Simulation summary

compound, symmetry, system, theory, remark, result, experiment
Cs2LiMnH6, P-3m1, -, CAM-B3LYP, -, largest spin moment on one atom 1.730 μB, -
Mg2ZrMnN4, P2/m, -, LAK, -, largest spin moment on one atom 3.015 μB, -
Cs2NaVI6, P-3m1, +4.5% shear strain between [1-100] and [0001], MS2, "doubtful: the cells may be in different spin or electronic states, so their differences needn't come from the stated change", largest spin moment on one atom 1.819 μB, -
Mg2Mn2S3Se, R3m, -, rSCAN, not the ground state, largest spin moment on one atom 4.441 μB, -
iron(III) oxybromide, P2/c, -, LDA+U, -, largest spin moment on one atom 3.955 μB, -
KCrF6, R-3, spins 120° spiral, HSE, -, largest spin moment on one atom 0.858 μB; energy relative to the parallel start 0.338 meV per Cr atom, -
Sc4CoCu3, P4/mmm, -3.6% biaxial strain in the (001) plane, DFT-LDA, doubtful, largest spin moment on one atom 0.209 μB; energy relative to the unstrained cell 16.37 meV/atom, -
double perovskite La2NiPtO6, -, spins ferromagnetic, GGA-PBEsol, -, largest spin moment on one atom 1.406 μB, -
lanthanum chromium oxide, Imma, -, vdW-DF-C09, -, largest spin moment on one atom 2.435 μB, "LaCrO3 (Pnma): ordered moment = 2.45 μB (for Cr, 4.2 K)"
Pu2O3, P-3m1, +1.2% uniaxial strain along [11-20], GGA-PBEsol, -, "largest spin moment on one atom 4.183 μB; energy relative to the unstrained cell 0.700 meV/atom; uniaxial stress, positive in tension 1.351 GPa", "unstrained Pu2O3 (β, hexagonal La2O3 type, P-3m1): ordered moment = 0.85 μB (for Pu)"
Zr2TiVS8, P-3m1, -, r2SCAN+D3(BJ)+SOC, -, "largest spin moment on one atom 1.309 μB; largest orbital moment on one atom, in size 0.016 μB", -
NiMnSb2O8, Cmmm, -, r2SCAN-L, -, largest spin moment on one atom 2.726 μB, -
M-gadolinium orthotantalate, -, -, HSE, -, largest spin moment on one atom 6.843 μB, -
Cs4TiVF10, C2/m, -, GGA-PBEsol, -, largest spin moment on one atom 1.723 μB, -
VClBr3, Pmn21, at 1.5 GPa, HSE06+D3(BJ), -, largest spin moment on one atom 1.052 μB, -
Ba2UCuO6, I4/mmm, -, GGA-PBEsol, -, largest spin moment on one atom 0.556 μB, -
NdSH, P4/nmm, -, revM06, -, largest spin moment on one atom 3.186 μB, -
LuCoGaO4, Cm, at 12 GPa, HSE, -, largest spin moment on one atom 2.579 μB, -
Ca2IrGaO6, C2/m, -0.75% biaxial strain in the (010) plane, HSE, -, largest spin moment on one atom 1.226 μB, -
PrMgPO, R-3m, -, r²SCAN, -, largest spin moment on one atom 1.853 μB, -
Au4MnNiGe2S8, Amm2, -, HSE, -, largest spin moment on one atom 4.389 μB, -
alpha-O, C2/m, -1.5% biaxial strain in the (100) plane, r2SCAN0, -, largest spin moment on one atom 0.851 μB, -
NaMoIn2F6, I4/mmm, -, DFT-LDA, -, largest spin moment on one atom 2.356 μB, -
ZrMnO4, P21/c, -, LAK, -, largest spin moment on one atom 2.860 μB, -
Cr2HfZr2S8, C2/m, -, HSE, -, largest spin moment on one atom 3.107 μB, -
manganese(III) bromide, R-3, spins ferromagnetic, vdW-DF-cx, -, largest spin moment on one atom 3.869 μB, -
Mn6Te5S, R3, +1.6% uniaxial strain along [11-20], DFT-LDA, -, largest spin moment on one atom 4.246 μB, -
C4H12CuN2O6, C2/c, -, HSE06+D3(BJ), -, largest spin moment on one atom 0.751 μB, -
C14H8Fe2N6O4S4, P-1, -, r2SCAN+D3(BJ), -, largest spin moment on one atom 2.015 μB, -
NaCrSe2, P-3m1, at 1.5 GPa, DSH, -, largest spin moment on one atom 3.166 μB, "NaCrSe2 (R-3m) at ambient pressure: ordered moment = 2.36 μB (for Cr, powder neutron diffraction)"
NiAg2Mn2O6, R-3, -, HSE12s, not the ground state, largest spin moment on one atom 3.164 μB, -
cupric fluoride, Cmce, -, optB88-vdW, "not the ground state; doubtful: the run may have ended in a false, metastable or unconverged electronic or spin state", largest spin moment on one atom 0.000 μB, "CuF2 (P21/c): ordered moment = 0.75 μB (for Cu, at 1.9 K, by neutron diffraction, on a powder)"